How well do first-principles methods describe CsH5P2O6 (C2/c)?

Volume. Calculations give 13.38 Å³/atom with DFT (r2SCAN). In the lab it is 13.17 Å³/atom (150 K, diffraction).